DFT results

Crystal	Space group	System	Method	Result	experiment
Mo2 O3	R-3c	+2% uniaxial strain parallel to [11-20]	HSE06 hybrid DFT	mean density of states in a window of roughly ±0.2 eV centred on EF 0.097 states/eV per atom	-
O9 Sr3 Ti2 Zr1	P-3m1	-	DD-RSH-CAM	computed lowest direct bandgap 5.022 eV	-
Bi1 Ga1 Te2	R-3m	-	MACE-MPA-0 (machine-learned potential)	heat of formation -0.25 eV/atom	-
Ge1 Se1	P63/mmc	at 2 GPa	PET-OMat-S (machine-learned potential)	volume per atom 22.5 Å^3/atom	Ge1 Se1 (Pnma) at ambient pressure: volume = 22.91 Å³/atom (diffraction)
Co1 Fe8 Mn1 Pd2	I4mm	-	r2SCAN meta-GGA	mean density of states in a window of roughly ±0.4 eV centred on EF 0.600 states/eV per atom; spin polarisation in the vicinity of the Fermi level -56.52 %; largest on-site spin moment 3.874 μ_B	-
As2 Mn1 Rh1 Sr1	F222	-	r2SCAN meta-GGA	net magnetization 0.00 μB/atom	-
Hf2 N1	I41/amd	-	r2SCAN meta-GGA	lattice parameter a 4.445 angstrom; c-axis length 9.369 angstrom; density 13.31 g cm⁻³; average nearest-neighbor distance ⟨dNN⟩ 2.210 angstrom; distance from hafnium to the closest atom in its first coordination shell 2.210 angstrom; longest Hf–neighbour distance in the first coordination sphere 2.227 angstrom	-
ordered Ga1.5Al0.5NAs	Pm	(001) in-plane biaxial strain of -1%	DFT (PBEsol)	volume per atom 15.9 Å^3/atom	-
Na2HgSnS2Te2	Fmm2	+1.5% uniaxial strain along [001]	DFT (PBEsol)	volume per atom 32.0 Å^3/atom	-
ordered Sn0.5Ge0.5Sc2Se4	R3m	-	mBJ	computed lowest direct bandgap 1.180 eV	-
B6 Y1	Pm-3m	(110) in-plane biaxial strain of +2%	PET-OMat-S (machine-learned potential)	volume per atom 10.1 Å^3/atom	-
S3 Te1 Zr5	Cm	-	DFT (PBEsol)	mean density of states in a window of roughly ±0.2 eV centred on EF 0.645 states/eV per atom	-